Computed values

Task: estimate the DFT-r2SCAN result for rocksalt hafnium(III) nitride [#225].
Answer: volume 11.6 Å³ per atom
Measurements on it find a volume of 11.53 Å³/atom (diffraction).

Q: What does DFT-PBE give for ordered Cd0.5Mg0.5Te [#156]?
A: The volume is 35.4 Å³ per atom.

Task: estimate the MACE-MPA-0+D3(BJ) (machine-learned potential) result for Sn2S3Se [Pm].
Answer: volume 23.0 Å³ per atom

Q: What does DFT-PBEsol give for CaH2 (calcium dihydride) [#225]?
A: The volume is 12.9 Å³ per atom.
In experiments on CaH2 (Pnma), the volume is 12.23 Å³/atom (293 K, diffraction).

Q: What does DFT-PBE give for LiNbO3 (lithium metaniobate) [#12]?
A: The volume is 12.5 Å³ per atom.
Experimentally, LiNbO3 (R3c) has a volume of 10.62 Å³/atom (293 K, diffraction).

Q: What does DFT (LDA) give for Hg2TeSe [P-4m2]?
A: The volume is 31.0 Å³ per atom.

Q: What does LAK give for ordered PbTe0.75Se0.25 [#221]?
A: The volume is 36.1 Å³ per atom.

Task: estimate the DFT-PBEsol result for InBi (indium monobismuthide) [#71].
Answer: volume 29.0 Å³ per atom
Measurements on InBi (P4/nmm) find a volume of 29.88 Å³/atom (diffraction).

Task: estimate the DFT-r2SCAN result for Ag1 In4 Ni1 [#97].
Answer: volume 20.3 Å³ per atom

Task: estimate the DFT-PBEsol result for NbFeSb (niobium iron antimonide) [#216].
Answer: volume 17.0 Å³ per atom

Task: estimate the PBEsol+U result for Hf2 O8 Ti1 Zr1 [#21].
Answer: volume 13.4 Å³ per atom

Q: What does DFT-PBEsol give for C1 N2 Ti1 W2 [#187]?
A: The volume is 9.9 Å³ per atom.

Q: What does DFT-PBEsol give for Ge1 Si10 Sn1 [#6]?
A: The volume is 21.3 Å³ per atom.

Task: estimate the SCAN result for SnSiO4 [Pmmm].
Answer: volume 10.0 Å³ per atom

Q: What does DFT-PBE give for Al2 As2 Ga4 P3 Sb1 [#8]?
A: The volume is 23.1 Å³ per atom.

Task: estimate the MACE-MPA-0 (machine-learned potential) result for Ge2 O8 Si1 Sn1 [#44].
Answer: volume 10.0 Å³ per atom